ordered Mg0.75Cd0.25F2 in #10, neutral fluorine-site vacancy (V_F) (site 3 of 4), 24 atoms/cell | PBE+D3(BJ) (remark: doubtful) | net spin magnetisation per cell: 0.000 μ_B | maximum local spin moment: 0.000 μ_B
In2GaSe3 in Cm | PBE+D3(BJ) | conduction-band effective mass: 0.08 mₑ
GdCuAs2 in P4/nmm, (100) surface, 7.9 Å film | MACE-MPA-0 (machine-learned potential) | surface energy: 0.92 J/m^2
Ag3NbS4 in #215 | SCAN | theoretical bandgap: 1.86 eV
Nb2N3 in #164, (10-10) facet, film 10.4 angstroms in thickness | PET-MAD-S 1.6 (machine-learned potential) | surface energy: 2.48 J/m^2
ordered In0.25Ga0.25Al0.5N in #82, (100) facet, film 11.4 angstroms in thickness | PBE | CBM depth below vacuum: 4.35 eV
RbAgHfTe3 in #11, (010) facet, film 4.2 angstroms in thickness | PBEsol | surface energy: 0.27 J/m^2
TiAuAg2 in #123, (110) facet, film 7.1 angstroms in thickness | PBEsol | electron work function: 4.56 eV
wurtzite CdTe in #186, (10-10) facet, film 11.9 angstroms in thickness | PBE | theoretical minimum direct band gap: 1.353 eV; vs expt.: CdTe (wurtzite, P63mc): band gap = 1.53 eV (nanostructure, micro-photoluminescence)
chalcopyrite CuGaTe2, (110) facet, film 6.4 angstroms in thickness | WC | CBM depth below vacuum: 4.60 eV
TaWN2 in #44, neutral nitrogen-site vacancy (V_N), 32-atom simulation cell, with respect to the elemental phases | MACE-MPA-0 (machine-learned potential) | energy of formation: 2.19 eV
TaW2Mo in #35, (010) facet, film 11.3 angstroms in thickness | PBE | average DOS within approximately ±0.2 eV of the Fermi level: 0.670 states/eV per atom
BeTiB in #187, neutral titanium-on-beryllium antisite defect (Ti_Be), 24-atom simulation cell, with respect to the elemental phases | PBEsol (remark: doubtful: it includes the strain energy of another functional's geometry) | energy of formation: 2.94 eV
Cs2PdI6 in #139, (100) facet, film 8.9 angstroms in thickness | CHGNet 0.3.0+D3(BJ) (machine-learned potential) | surface energy: 0.18 J/m^2
A-type Lu2O3 in P-3m1, (0001) surface, 17.3 Å film | PET-OMat-S+D3(BJ) (machine-learned potential) | surface energy: 1.09 J/m^2
ordered W0.5Mo0.5S2 in #160, neutral sulfur-site vacancy (V_S) (site 2 of 4), 24-atom simulation cell, with respect to the elemental phases | PBE+D3(BJ) | energy of formation: 3.31 eV